Calculated properties

A 2D slab of As4I3P3 (Cm) (2 layers) was studied in HSEsol (remark: doubtful: the step to a band edge, which was taken from another method's bands, may not hold here), where its calculated smallest direct gap equals 0.191 eV.

When S2Sn (CdI2 type, P-3m1) is measured, the smallest direct gap is 2.88 eV (single crystal, forbidden direct transitions, optical absorption). Within r²SCAN+D3(BJ), 4H-S2Sn (P63mc) is found to have a calculated smallest direct gap of 1.751 eV.

When bulk ZrO2 (monoclinic, P21/c) is measured, the smallest direct gap is 5.3 eV (electron energy loss spectroscopy). Within HSE06 hybrid DFT, the (010) surface of ZrO2 (Pnma) (6.0 Å film) is found to have a calculated smallest direct gap of 6.290 eV.

an AlN6Sc5(100) slab (C2/m) (6.6 Å film) was studied in HSE06+D3(BJ), where its calculated smallest direct gap equals 1.538 eV.

Within PBE0@PBE, a Mg2N2Sr(11-20) slab (P-3m1) (3.6 Å film) is found to have a calculated smallest direct gap of 2.116 eV.

Within PBE0@PBE, an ordered Hf0.5Zr0.5O2(010) slab (Pmmn) (7.1 Å film) is found to have a calculated smallest direct gap of 6.207 eV.

Within HSE06@PBE, a C2HfSi(11-20) slab (P3m1) (8.3 Å film) is found to have a calculated smallest direct gap of 1.532 eV.

Within DFT (PBEsol), the (010) surface of BiAuO3 (Ama2) (13.2 Å film) is found to have a calculated smallest direct gap of 1.101 eV.

Experiment gives In2O3 (Ia-3) an optical gap of 3.75 eV (direct, undoped). The (0001) surface of corundum-type In2O3 (R-3c) (7.2 Å film) was studied in HSE06 hybrid DFT, where its calculated smallest direct gap equals 3.065 eV.

In experiments on bulk BiKS2 (alloy, Fm-3m), the band gap is 1.23 eV (diffuse reflectance). Within HSE06@PBE, an α-NaFeO2-type BiKS2(11-20) slab (12.3 Å film) is found to have a calculated smallest direct gap of 2.505 eV.

In the lab, bulk Ag2Se (P212121) shows a band gap of 0.15 eV. Within DFT-LDA, an Ag2Se(100) slab (Cmcm) (9.0 Å film) is found to have a calculated smallest direct gap of 0.707 eV.

Within r2SCAN meta-GGA, a 2D slab of GeSb2Se2Te2 (R3m) (1 layer) is found to have a calculated smallest direct gap of 1.010 eV.

In the lab, Al2O3 (α, R-3c) shows a band gap of 8.8 eV (direct). θ-Al2O3 (C2/m) was studied in HSE06 hybrid DFT, where its calculated smallest direct gap equals 6.759 eV.

a hexagonal Na3P(0001) slab (P63/mmc) (4.4 Å film) was studied in HSE06@PBE (remark: doubtful: the k-mesh, or the interpolation on it, may be too coarse), where its calculated smallest direct gap equals 1.025 eV.

When BP (F-43m) is measured, the smallest direct gap is 4.25 eV (film, photo- and electroreflectance). a cubic BP(110) slab (11.3 Å film) was studied in HSE06@PBE, where its calculated smallest direct gap equals 2.000 eV.

Within HSE06@PBE, an ordered Sn0.5Si0.5O2(110) slab (I41/amd) (9.3 Å film) is found to have a calculated smallest direct gap of 3.388 eV.

A 2D slab of ordered WS0.5Se1.5 (C2/m) (2 layers) was studied in DFT-LDA, where its calculated smallest direct gap equals 1.347 eV.

Experiment gives bulk HfO2 (monoclinic, P21/c) a smallest direct gap of 5.61 eV (powder, 300 K, diffuse reflectance). A 2D slab of HfO2 (P-3m1) (1 layer) was studied in DFT-LDA, where its calculated smallest direct gap equals 5.131 eV.

Ba2Sn (Pnma) was studied in DFT-LDA (remark: doubtful: the gap is so narrow that the bands may be crossed or inverted), where its calculated smallest direct gap equals 0.112 eV.

a F3Y(10-10) slab (P-3m1) (17.0 Å film) was studied in DFT (PBEsol), where its calculated smallest direct gap equals 7.258 eV.

Within r2SCAN meta-GGA, an Al2As2BGaSb2(010) slab (Cm) (10.0 Å film) is found to have a calculated smallest direct gap of 1.037 eV.

a KNaSe(100) slab (Pnma) (8.1 Å film) was studied in DFT (PBE), where its calculated smallest direct gap equals 1.683 eV.

When bulk PbSe0.5Te0.5 (alloy, Fm-3m) is measured, the band gap is 0.3 eV (300 K, optical gap). Within HSEsol, an ordered PbSe0.5Te0.5(11-20) slab (R-3m) (9.0 Å film) is found to have a calculated smallest direct gap of 1.537 eV.

CCaFKO3 (P-6m2) was studied in HSE06 hybrid DFT, where its calculated smallest direct gap equals 6.235 eV.

Within PBE0@PBE, AgBiSCl2 (Cmcm) is found to have a calculated smallest direct gap of 2.904 eV.

Within HSE06 hybrid DFT, the (11-20) surface of RbTlSnF6 (P3m1) (6.2 Å film) is found to have a calculated smallest direct gap of 6.190 eV.

Within PBE0@PBE, the (11-20) surface of Ga3PAs2 (P3m1) (9.9 Å film) is found to have a calculated smallest direct gap of 2.564 eV.

Within PBE+D3, a sheet of In2SeS (R3m) (2 layers) is found to have a calculated smallest direct gap of 1.212 eV.

The (11-20) surface of Al2PAs (P3m1) (4.0 Å film) was studied in DFT-LDA, where its calculated smallest direct gap equals 2.229 eV.

BaCeO2F2 (R3m) was studied in PBE+U, where its calculated smallest direct gap equals 2.271 eV.

A sheet of HfZr2TiS8 (Amm2) (2 layers) was studied in HSE06 hybrid DFT, where its calculated smallest direct gap equals 2.006 eV.

In experiments on AlGaO3 (alloy, R-3c), the band gap is 6.45 eV (film, XPS energy-loss onset). Within HSE06@PBE, AlGaO3 (R-3) is found to have a calculated smallest direct gap of 5.555 eV.